When Sn2Si3Ge5 (space group I-4m2) (-0.8% uniaxial deformation along [110]) is calculated with GGA-PBEsol, the lattice constant a is 4.059 Å, the lattice constant c is 28.92 Å, the density is 4.774 g/cm³, the mean distance to the nearest neighbour is 2.459 Å, the shortest distance from Sn to its first shell of neighbours is 2.594 Å and the longest distance from Sn to its first shell of neighbours is 2.594 Å.
When GaB7N4P4 (space group Pmm2) is calculated with PBE+D3(BJ), the lattice constant a is 5.888 Å, the lattice constant b is 6.598 Å, the lattice constant c is 5.122 Å, the density is 2.715 g/cm³, the mean distance to the nearest neighbour is 1.597 Å and the shortest distance from B to its first shell of neighbours is 1.440 Å.
When InBiS2 (space group P-6m2) (at a pressure of 1.5 GPa) is calculated with GGA-PBEsol, the lattice constant a is 3.749 Å, the lattice constant c is 8.753 Å, the density is 6.045 g/cm³, the mean distance to the nearest neighbour is 2.667 Å, the shortest distance from Bi to its first shell of neighbours is 2.783 Å and the longest distance from Bi to its first shell of neighbours is 2.783 Å.
We ran GGA-PBEsol on LuAlO3 (LuAP) (space group R3c) (+0.8% equibiaxial strain in (0001)) and found that its lattice constant a is 5.261 Å, its lattice constant c is 12.66 Å, its density is 8.207 g/cm³, its mean distance to the nearest neighbour is 1.948 Å, its shortest distance from Lu to its first shell of neighbours is 2.195 Å and its strain normal to the (0001) plane is -0.678 %. Experimentally, unstrained LuAlO3 (perovskite, Pnma) has a density of 8.34 g/cm³ (single crystal).
We ran GGA-PBEsol on Ba2TiPbO6 (space group Amm2) (+2.4% equibiaxial strain in (100)) and found that its lattice constant a is 7.993 Å, its lattice constant b is 6.062 Å, its lattice constant c is 6.129 Å, its density is 6.998 g/cm³, its mean distance to the nearest neighbour is 2.120 Å and its shortest distance from Ti to its first shell of neighbours is 1.817 Å.
We ran GGA-PBE on orthorhombic nickel germanide (-1% equibiaxial strain in (001)) and found that its lattice constant a is 5.347 Å, its lattice constant b is 3.444 Å, its lattice constant c is 5.908 Å, its density is 8.018 g/cm³, its mean distance to the nearest neighbour is 2.349 Å and its shortest distance from Ni to its first shell of neighbours is 2.349 Å. Experimentally, NiGe (Pnma) has a = 5.381, b = 3.428, c = 5.811 Å (diffraction, on the paper's own axes).
We ran GGA-PBEsol on LaMnPS (space group P4/nmm) (at a pressure of 12 GPa) and found that its lattice constant a is 3.683 Å, its lattice constant c is 9.693 Å, its density is 6.488 g/cm³, its mean distance to the nearest neighbour is 2.492 Å, its shortest distance from La to its first shell of neighbours is 2.854 Å and its longest distance from La to its first shell of neighbours is 3.240 Å.
We ran GGA-PBE on Na4SnS4 (sodium tetrathiostannate) (space group P-42_1c) and found that its lattice constant a is 7.940 Å, its lattice constant c is 6.996 Å, its density is 2.552 g/cm³, its mean distance to the nearest neighbour is 2.601 Å, its shortest distance from S to its first shell of neighbours is 2.429 Å and its longest distance from S to its first shell of neighbours is 2.429 Å. When Na4SnS4 (P-421c) is measured, a = 7.837, c = 6.95 Å (tetragonal, X-ray diffraction) and the density is 2.637 g/cm³ (tetragonal, calculated from X-ray cell).
When RuRhCo2 (space group Cmmm) is calculated with GGA-PBEsol, the lattice constant a is 5.170 Å, the lattice constant b is 7.096 Å, the lattice constant c is 2.576 Å, the density is 11.31 g/cm³, the mean distance to the nearest neighbour is 2.545 Å and the shortest distance from Co to its first shell of neighbours is 2.545 Å.
When wurtzite AlN (space group P63mc) is calculated with GGA-PBEsol, the lattice constant a is 3.115 Å, the lattice constant c is 4.989 Å, the density is 3.248 g/cm³, the mean distance to the nearest neighbour is 1.893 Å and the shortest distance from Al to another atom is 1.893 Å. When AlN (P63mc) is measured, a = 3.11, c = 4.98 Å (wurtzite, 298 K, ultrafine powder, X-ray diffraction) and the density is 3.3 g/cm³ (ceramic, AlN > 97%).
We ran GGA-PBE on Pb2ScTaO6 (lead scandium tantalate) (space group Pmm2) and found that its lattice constant a is 4.046 Å, its lattice constant b is 8.197 Å, its lattice constant c is 4.280 Å, its density is 8.613 g/cm³ and its mean distance to the nearest neighbour is 2.061 Å.
We ran GGA-PBEsol on KLaZr2Se6 (space group P4/mmm) and found that its lattice constant a is 5.169 Å, its lattice constant c is 10.31 Å, its density is 5.028 g/cm³, its mean distance to the nearest neighbour is 2.780 Å, its shortest distance from K to its first shell of neighbours is 3.655 Å and its longest distance from K to its first shell of neighbours is 3.939 Å.